Simulation summary

According to r²SCAN, KCuFe2O4 (P2_1) has a volume per atom of 15.5 Å^3/atom.

According to HSE06, CaTiO3 (R-3) has a calculated band gap of 5.43 eV. As measured, CaTiO3 (orthorhombic perovskite, Pnma) has a band gap of 3.5 eV.

According to r²SCAN, GdMg6Ag (Fm-3m) has a ρ of 3.64 g/cm^3, a decomposition energy (negative if stable) of 154 meV per atom, a cohesion energy of 2.11 eV per atom and an electronic DOS g(EF) of 0.38 per eV per atom.

According to r2SCAN+D4, TaNbTe4 (P-3m1) has an E_form of -0.46 eV per atom.

At the HSE06 level, Li2SiS3 (Cmc2_1) shows a calculated minimum direct band gap of 4.35 eV.

According to r2SCAN+U, Rb2MgCrF6 (P4/mmm) has a largest atom-resolved magnetic moment of 3.17 μ_B, a Js of 0.00 T and an energy gain of the FM state over the most stable alternative spin configuration of -5 meV per magnetic atom.

According to PBEsol+U+V (U and V by linear response), Na2CuFe2O6 (C2) (element: Fe) has a maximum local magnetic moment (PBEsol+U+V) of 3.88 μ_B.

At the r2SCAN+rVV10 level, Bi2ZnTiO6 (Pm) shows a volume per atom of 13.6 Å^3/atom.

According to r2SCAN+U, Ba2CrRuO6 (P63mc) has a volume per atom of 13.4 Å^3/atom.

At the r²SCAN level, Y4MgP3 (P6_3/mmc) shows a ρ of 3.83 g/cm^3, a decomposition energy (negative if stable) of 73 meV per atom, a cohesion energy of 4.90 eV per atom and an electronic DOS g(EF) of 0.41 per eV per atom.

At the r²SCAN level, GdV2Ru4Si2 (P4/nmm) shows a G-modulus of 103 GPa and a Young's modulus of elasticity of 262 GPa.

At the r2SCAN+rVV10 level, LiAuI2 (P-42m) shows a ρ of 5.81 g/cm^3, a decomposition energy (negative if stable) of 35 meV per atom and a cohesion energy of 2.76 eV per atom.

At the LDA level, Z phase (CrNbN) shows a ρ of 8.23 g/cm^3 and an electronic DOS g(EF) of 0.38 per eV per atom.

At the r²SCAN level, Na5Au(CO3)3 (P-1) shows an E_form of -1.65 eV per atom.

According to HSE06, Sr2InTa3O11 (P63/m) has an E_form of -2.88 eV per atom.

According to HSE06, BaLa2S4 (I-42d) has a calculated band gap of 3.03 eV.

At the PBE level, Nd2RuAl3 (R-3m) shows an E_form of -0.47 eV per atom.

According to r²SCAN, DyAu2Si (Pnma) has an E_form of -0.68 eV per atom.

At the r²SCAN level, NaCaReC2 (Pnma) shows a ρ of 4.94 g/cm^3, a cohesion energy of 4.94 eV per atom and an electronic DOS g(EF) of 0.306 per eV per atom.

At the r²SCAN level, Be2TcN3 (Cm) shows a largest atom-resolved magnetic moment of 0.45 μ_B, a Js of 0.00 T, a Fermi-level spin polarization magnitude of 0.0 % and an energy gain of the FM state over the most stable alternative spin configuration of -136 meV per magnetic atom.

At the r2SCAN+U level, Li2Mn(SO4)F2 (P-1) shows a net spin moment of 0.00 μB per atom.

At the HSE06 level, Rb2Be2O3 (I2_13) shows an E_form of -2.06 eV per atom.

At the r²SCAN level, GdBiSb4 (P21/m) shows a volume per atom of 31.2 Å^3/atom.

According to r2SCAN+rVV10, CuFeCl4 (Cmcm) has an E_form of -0.98 eV per atom.

According to r²SCAN, LuScCm2O6 (P2_1/c) has a largest atom-resolved magnetic moment of 6.34 μ_B, a Js of 0.00 T and an energy gain of the FM state over the most stable alternative spin configuration of -10 meV per magnetic atom.

At the r2SCAN+rVV10 level, RhHgPb (P4/mbm) shows an E_form of -0.09 eV per atom.

According to r2SCANh, TlLuO2 (R-3m) has a calculated minimum direct band gap of 2.19 eV, a calculated Eg (with SOC) of 1.76 eV, a ρ of 10.62 g/cm^3 and a decomposition energy (negative if stable) of 111 meV per atom.

According to PBE+U, CaCoMnO5 (P-1) has a net spin moment of 0.00 μB per atom.

According to HSE06+D3, CdHfBr6 (R3) has a volume per atom of 30.0 Å^3/atom.

At the r2SCAN+rVV10 level, La2Ni2Cl (P-6m2) shows a net spin moment of 0.00 μB per atom.

According to PBE, SmS (Fm-3m) has an E_form of -2.03 eV per atom. Experimentally, it has a formation enthalpy of -431 kJ/mol (cubic, 298 K).

At the r2SCAN+rVV10 level, RbCu2TaSe4 (Ama2) shows a net spin moment of 0.00 μB per atom.